First-principles data

1. intermetallic Hf₂CrMn₃ [R-3m], Fe_Mn defect, substitution level 1/12: MACE-MPA-0 (machine-learned potential) energy of substitution 0.2 eV
2. BaPt₄Si₄ (barium platinum silicide) [I4/m], (001)-oriented surface, 6.9 Å thick film: optB88-vdW WF 4.3 eV
3. Sn₃Ge₂Si₇ [Cm]: r²SCAN (remark: doubtful: the average over energy may be far from the value at the Fermi level itself, and can even change the other way) DOS within ~0.4 eV of EF 0.080 states/eV per atom
4. epsilon-molybdenum trioxide: r2SCAN+rVV10 a-axis length 3.906 Å, unit cell dimension b 3.677 Å, unit cell dimension c 7.078 Å, conventional-cell β 103.5 degrees; vs experiment: a = 3.954, b = 3.687, c = 7.095 Å (on the paper's own axes)
5. Pd4Ag [Immm], (001) surface, 6.9 Å film: PBEsol+DMFT maximum long-time d-shell magnetic moment in the paramagnetic phase 0.149 Bohr magnetons, max. instantaneous d moment 0.695 Bohr magnetons, quasiparticle mass enhancement factor m*/mb 1.297
6. SrP₄ (strontium phosphide) [P2₁/c], neutral V_P defect (3-fold site), periodic cell with 30 atoms: r2SCAN+D3(BJ)-ATM net spin magnetic moment per cell 1 Bohr magnetons, largest atomic spin magnetic moment 0.229 Bohr magnetons
7. Ba₂Ru₇O₁₈ (barium ruthenium oxide) [P-1], Mn_Ru defect (site 3 of 4), substitution level 1/7: HSE06 (remark: doubtful) net spin magnetic moment per cell 5 Bohr magnetons, largest atomic spin magnetic moment 2.932 Bohr magnetons
8. TaMoC₂ (tantalum molybdenum carbide) [P-6], neutral V_Ta defect (site 2 of 3), 36-atom supercell, elemental reference states: PBEsol defect formation energy 7.6 eV
9. Na₇Ag₅Sb₄O₁₆ [P2]: PBEsol+D3(BJ) (remark: doubtful: it includes the strain energy of another functional's geometry) ΔH_mix relative to Ag₃SbO₄ (P4122) and Na₃SbO₄ (P4122) -17.29 meV per atom
10. BaSrO2 [P-6m2], (11-20) surface, 9.1 Å film: r²SCAN valence band maximum below the vacuum level 2.2 eV
11. KCuH2 [C2/m], (110) surface, 8.3 Å film: HISS theoretical band-gap energy 3.1 eV
12. ZrTa2N [P4/nmm]: r²SCAN a-axis length 3.322 Å, unit cell dimension c 11.17 Å
13. BaIrPtS4O2 [C2]: PBEsol theoretical band-gap energy 0.0 eV
14. AgCuGeSe₃ (010) [Cc], 18.1 Å thick film: HSE06 (remark: doubtful: it includes the strain energy of another functional's geometry) E_surf 0.3 J/m²
15. Ca₃PdAl₃Ge₂ (calcium palladium aluminum germanide) [P-62m]: MACE-MPA-0 (machine-learned potential) formation energy from the elements -0.6 eV per atom
16. HfTi3Au4 [Fmm2]: MACE-MPA-0 (machine-learned potential) formation energy from the elements -0.4 eV per atom
17. PdNi₂P (palladium nickel phosphide), (010)-cut slab, thickness: approx. 8 Å, indexing: ordered cell, substitution: Pt for outermost Pd: rev-vdW-DF2 DOS within ~0.2 eV of EF 0.654 states/eV per atom
18. intermetallic Mg₃YLu₃Co₂ [Pm]: PET-OMat-S (machine-learned potential) formation energy from the elements -0.2 eV per atom
19. Ti3MoIr2 [Cmmm]: r²SCAN volume 15 A^3/atom
20. intermetallic AuCu (110) [Pm-3m], 6.5 Å thick film: r²SCAN avg. NN distance rNN 2.644 Å, z_max − z_min of the slab's atomic positions 4.325 Å, shortest nearest-neighbor distance 2.636 Å
21. TlNO₂ (thallium nitrite) [P3₁21], (10-10)-oriented surface, 11.1 Å thick film: LDA valence band maximum below the vacuum level 5.4 eV
22. ZrCoZn [P-62m]: WC theoretical band-gap energy 0.0 eV
23. Li₂PbGeSe₄ (100) [I-42m], 3.4 Å thick film: optB86b-vdW conduction band minimum below the vacuum level 4.0 eV
24. PtS₂ (platinum disulfide) [P6₃mc], nanosheet, 4-layer slab: TASK (remark: doubtful) conduction band minimum below the vacuum level 4.8 eV